LiCaGdS3 (C2/m, no. 12) | r²SCAN | hole effective mass along a direction 13° from [101]: 0.54 mₑ | hole effective mass along a direction 26° from [10−1]: 2.5 mₑ | m*_h,b: 5.0 mₑ
TiNb6In (Pm-3, no. 200) | r²SCAN | atomic volume: 18.3 Å³/atom
TlBi2PuO8 (C2/m, no. 12) | r²SCAN | spacing between the uppermost valence band and the next one of like spin: 0.24 eV
CsPtTeO6 (P312, no. 149) | r²SCAN | calculated energy gap: 0.00 eV
CsTbCdCl6 (P312, no. 149) | r2SCAN+rVV10 | DOS effective mass m_d* of the conduction band: 0.83 mₑ | conduction-band effective DOS at room temperature: 1.9e+19 per cm³ | energy of the next conduction band above the lowest one: 1.09 eV | hole effective mass m_h*: 11 mₑ | m*_DOS,h: 14 mₑ | effective density of states at the valence band edge at room temperature: 1.3e+21 per cm³
Na2Ba3Cr4F20 (P21/c, no. 14) | r2SCAN+U | electron m* at 4° relative to the a axis: 8.8 mₑ
MgNiAl3 (Pnma, no. 62) | r²SCAN | elastic tensor component C44: 35.5 GPa | elastic tensor component C55: 29.3 GPa | elastic tensor component C66: 64.5 GPa
ScMg2Pt9 (P4/mmm) | r²SCAN | volume-normalised absorption cross-section of a small spherical particle in water over 400–700 nm: 11 μm²/μm³ | volume-normalised absorption cross-section of a small spherical particle in water over 700–1350 nm: 4.9 μm²/μm³
ThMg2 (Fd-3m, no. 227) | r²SCAN | atomic volume: 26.1 Å³/atom [experiment: volume 26.23 Å³/atom (diffraction)]
C18H33N3O5 (P1, no. 1) | r2SCAN+rVV10 | VB1–VB2 splitting: 0.25 eV
PdRuF5 (P-1, no. 2) | r²SCAN | palladium 4d occupation number per atom: 8.5 | mean energy of the filled palladium 4d states measured from the Fermi level: -2.01 eV | ruthenium 4d occupation number per atom: 5.8 | mean energy of the filled ruthenium 4d states measured from the Fermi level: -3.06 eV | fluorine 2p occupation number per atom: 5.6 | mean energy of the filled fluorine 2p states measured from the Fermi level: -5.59 eV
K4Sr(CN2)3 (Im-3m, no. 229) | HSE | calculated minimum vertical gap between the valence and conduction bands: 5.10 eV | calculated fundamental gap including spin–orbit effects: 4.74 eV